* SnSi11 (P1): PET-OMAD-S (machine-learned potential) volume 21.0 Å³ per atom
* iridium, neutral monovacancy, periodic cell with 27 atoms: DFT-PBEsol density of states N(E) averaged over approximately E<sub>F</sub> ± 0.4 eV 1.054 states/eV per atom
* Hg2SSe (P3m1), (11-20) surface, 6.4 Å film: SevenNet-l3i5 (machine-learned potential) surface formation energy 0.11 J/m2
* titanium hydride, (111) film, ≈8 Å thick, H → I substitution at the outermost H sites: DFT-PBEsol density of states N(E) averaged over approximately E<sub>F</sub> ± 0.2 eV 0.472 states/eV per atom
* fergusonite YNbO4 (C2/c): DFT (r2SCAN) density 5.527 g/cm3, nearest-neighbor distance averaged over all atoms 1.952 angstrom, unit cell dimension a 7.085 angstrom, cell parameter along the b axis 10.98 angstrom, lattice constant c 5.094 angstrom, conventional unit-cell parameter β 131.8 degrees [measured: density 5.57 g/cm³ (β-fergusonite, calculated from cell), a = 7.645, b = 10.999, c = 5.317 Å (structure refinement by Weitzel & Schröcke, on the paper's own axes)]
* Zn<sub>6</sub>S<sub>5</sub>Se (P3m1), Ga substitutional on Zn (site 4 of 6), 1 out of 18: PBE+D3(BJ) substitution energy E<sub>sub</sub> 1.55 eV
* RuGe (Pm-3m), (110) facet, 4.3-Å-thick slab: DFT-PBE surface formation energy 1.40 J/m2
* Ge2Si (P3m1), neutral Si vacancy (next to 4 Ge), 36-atom cell, Si-rich: MACE-MPA-0 (machine-learned potential) E<sub>form</sub> 2.05 eV
* manganese aluminum germanide, (001) film, ≈12 Å thick, Al → Ga substitution at the outermost Al sites: DFT-PBEsol work function 4.83 eV
* In<sub>2</sub>GaS<sub>3</sub>, sheet: DFT-PBE (remark: doubtful) E<sub>vac</sub> − E<sub>VBM</sub> 6.22 eV
* TiNiSi<sub>4</sub> (R-3m), (11-20) facet, 3.6-Å-thick slab: DFT-PBE density of states N(E) averaged over approximately E<sub>F</sub> ± 0.2 eV 0.491 states/eV per atom
* YScGaN<sub>3</sub> (P3m1), Si substitutional on Ga, 1 out of 4: DFT-PBEsol unit cell dimension a 3.189 angstrom, lattice constant c 7.725 angstrom, average distance from the impurity site to the 6 nearest atoms 2.051 angstrom, relative change in volume per atom -2.249 %
* AlInGa2S6 (R3): DFT-PBEsol volume 18.8 Å³ per atom
* EuPbTe2 (R-3m): DFT-PBEsol largest atomic spin magnetic moment 7.041 μB
* Si4GeSn3 (R3m), Al substituting for Si (site 3 of 4), 25% Al: MS2 density of states N(E) averaged over approximately E<sub>F</sub> ± 0.4 eV 0.191 states/eV per atom
* ordered Mg<sub>0.5</sub>Zn<sub>0.5</sub>Se (R3m): SevenNet-l3i5+D3(BJ) (machine-learned potential) elastic constant C<sub>44</sub> 11.72 GPa
* HfTa<sub>3</sub>C<sub>4</sub> (R-3m), neutral C interstitial, 32-atom supercell at +3% (111) epitaxial strain: DFT-PBE density of states N(E) averaged over approximately E<sub>F</sub> ± 0.4 eV 0.297 states/eV per atom
* ZrAsBr, sheet: DFT (LDA) (remark: doubtful) E<sub>vac</sub> − E<sub>VBM</sub> 5.32 eV
* Hg3Zn2CdS3Se3 (P31m): DFT (r2SCAN) unit cell dimension a 7.187 angstrom, lattice constant c 6.782 angstrom, density 6.448 g/cm3, nearest-neighbor distance averaged over all atoms 2.458 angstrom, shortest interatomic distance d<sub>min</sub> 2.329 angstrom
* ordered SnS<sub>1.5</sub>Se<sub>0.5</sub> (Ima2), P substitutional on Se, 1 out of 4: PBE+D3 (remark: doubtful) total magnetic moment per cell 0.333 μB, largest atomic spin magnetic moment 0.145 μB
* MgAgAs-type ScAuSn, (110) facet, 11.5-Å-thick slab: DFT (r2SCAN) (remark: doubtful: it includes the strain energy of another functional's geometry) surface formation energy 1.44 J/m2
* KTaO3 (Pm-3m), neutral Ta vacancy, 35-atom cell: mBJ theoretical energy gap between occupied and unoccupied states 0.000 eV
* ordered In<sub>0.5</sub>Ga<sub>0.5</sub>Se<sub>0.5</sub>Te<sub>0.5</sub>, sheet: HSE06@PBE (remark: doubtful) E<sub>vac</sub> − E<sub>VBM</sub> 5.15 eV
* Cd2AsBr (P3m1), (11-20) surface, 8.3 Å film: DFT-PBEsol theoretical band gap E<sub>g</sub> 0.36 eV